First-principles data

When InSeF (P63mc) is calculated with r2SCAN, the formation energy from the elements is -1.51 eV/atom.
When YInSiGeO7 (P1) is calculated with PBEsol, the polycrystalline P-wave velocity is 6.382 km s⁻¹, the polycrystalline shear wave velocity is 3.198 km s⁻¹ and the Debye temperature Θ_D from the average sound velocity is 455.2 K.
We ran PBEsol on BaLaCuO4 (barium lanthanum copper oxide) (I4mm) and found that its mean density of states in a window of roughly ±0.2 eV centred on E_F is 0.263 states/eV per atom, its shear modulus (VRH average) is 57.81 GPa, its aggregate Young's modulus Y (VRH) is 151.7 GPa, its second-order elastic constant C11 is 225.3 GPa, its second-order elastic constant C12 is 74.40 GPa and its second-order elastic constant C13 is 108.8 GPa.
We ran HSE06 on Mg2Hg4Se3S3 (P1) and found that its ω_max(Γ) of the simulation cell is 336.0 1/cm and its formation energy referenced to the Imm2 phases of MgHg2S3 and MgHg2Se3 is -3.010 meV/atom.
When YAuSTe (R-3m) (on the lattice of LaAuSTe) is calculated with r²SCAN+D3(BJ) (remark: without LO-TO splitting), the ω_max(Γ) is 277 1/cm.
We ran PET-OMAD-S (machine-learned potential) on Zr2CN4 (P-3m1) (remark: without LO-TO splitting) and found that its ω_max(Γ) is 2071 1/cm.
In experiments on Ca3Al2O6 (Pm-3m), the volume is 13.43 Å³/atom (diffraction). When tricalcium aluminate (I4/mmm) is calculated with r2SCAN, the atomic volume is 11.5 Å3/atom.
When Rb2CaThS4 (rubidium calcium thorium sulfide) (P2/m) is calculated with r2SCAN, the formation energy from the elements is -2.10 eV/atom.
When Y2PdPtAu2Ag2 (C222) is calculated with PBEsol, the formation energy from the elements is -0.64 eV/atom.
We ran r²SCAN+D3(BJ)-ATM on SnH4 (C2/c) (at 1 GPa) and found that its atomic volume is 13.1 Å3/atom.
When intermetallic Ti3LiAl2 (Cmmm) is calculated with HSE12s, the mean density of states in a window of roughly ±0.2 eV centred on E_F is 0.671 states/eV per atom.
We ran r2SCAN on Ga4PAsSb2 (R3m) (under 3 GPa) (remark: without LO-TO splitting) and found that its ω_max(Γ) is 369 1/cm.
When TiMoGe2Si2 (Amm2) is calculated with HSE06, the calculated band gap is 0.00 eV.
We ran r2SCAN on ZrNbMoP3 (zirconium niobium molybdenum phosphide) (R3) and found that its crystallographic density D_x is 6.339 g/cm^3, its average distance from each atom to its closest neighbor is 2.534 Å, its lattice constant a is 5.821 Å, its unit-cell edge length c is 9.988 Å and its avg. NN distance at the Zr site (6 neighbors) is 2.581 Å.
We ran MACE-MPA-0 (machine-learned potential) on Co2IrSi3 (cobalt iridium silicide) (P4/mmm) and found that its formation energy from the elements is -0.37 eV/atom.
When In5N4P (R3m) (-2.25% uniaxial strain along [0001]) is calculated with r²SCAN+D4, the atomic volume is 17.0 Å3/atom.
When In2Bi2Te5 (indium bismuth telluride) (P-3m1) is calculated with HSE06+D3(BJ), the mean density of states in a window of roughly ±0.2 eV centred on E_F is 0.281 states/eV per atom.
We ran r2SCAN on Ru2TaNbN4 (ruthenium tantalum niobium nitride) (P3m1) and found that its mean density of states in a window of roughly ±0.2 eV centred on E_F is 0.441 states/eV per atom.
When KGeF3 (P21/m) is calculated with r2SCAN, the atomic volume is 18.4 Å3/atom.
When intermetallic Ru2NiAl3 (Cmmm) is calculated with r2SCAN, the mean density of states in a window of roughly ±0.2 eV centred on E_F is 0.236 states/eV per atom.
In the lab, ZrAs (P63/mmc) shows a volume of 20.16 Å³/atom (diffraction). When TiP-type ZrAs (P63/mmc) is calculated with SCAN+rVV10, the atomic volume is 20.2 Å3/atom.
We ran HSE06 on AlSc2In (Pmmm) and found that its mean density of states in a window of roughly ±0.2 eV centred on E_F is 0.554 states/eV per atom, its average Fermi velocity is 3.943 10⁵ m/s, its shear modulus (VRH average) is 53.85 GPa, its aggregate Young's modulus Y (VRH) is 130.9 GPa, its VRH Poisson's ratio is 0.215 and its polycrystalline P-wave velocity is 5.673 km s⁻¹.
When VNbP2 (vanadium niobium phosphide) (Pmc21) is calculated with r2SCAN, the formation energy from the elements is -0.89 eV/atom.
When intermetallic MoCu2Ag (P4/mmm) is calculated with optB88-vdW, the calculated band gap is 0.00 eV.
We ran CHGNet 0.3.0 (machine-learned potential) on silver aluminum selenide (P3m1) and found that its lowest optical-branch frequency at the BZ center (negative for an imaginary mode) is 17.49 1/cm.
When intermetallic TaZrCrRu (P4mm) is calculated with HSE06, the net magnetization is 0.22 μB/atom.
We ran HSE06 on cesium tetrabromopalladate(II) (I4/mmm) and found that its calculated band gap is 2.97 eV.
We ran r²SCAN+D3(BJ)-ATM on Ba2Lu2O5 (barium lutetium oxide) (Ima2) (remark: doubtful) and found that its harmonic mean of the directional hole effective masses is 0.905 m_0.
We ran AM05 on SrCa2Zn2Ga2 (R-3m) (remark: doubtful: it includes the strain energy of another functional's geometry) and found that its formation energy from the elements is -0.34 eV/atom.
We ran PBEsol on ScAl3N4 (scandium aluminum nitride) (P3m1) (biaxial ε_∥ = -0.5%, (0001) plane) and found that its lowest optical-branch frequency at the BZ center (negative for an imaginary mode) is 115.8 1/cm, its average lattice thermal conductivity at room temperature is 91.81 W/mK, its lattice thermal conductivity κ_⊥ (normal to c) at room temperature is 117.0 W/mK, its lattice thermal conductivity in the c direction at room temperature is 41.38 W/mK and its average κ_L at room temperature (isotopically pure) is 91.88 W/mK.
When BeZn2SeTeS (Cm) is calculated with SOGGA11, the calculated band gap is 1.38 eV.
We ran r²SCAN+D3(BJ) on PtH2Br2 (Cmmm) and found that its formation energy from the elements is -0.03 eV/atom.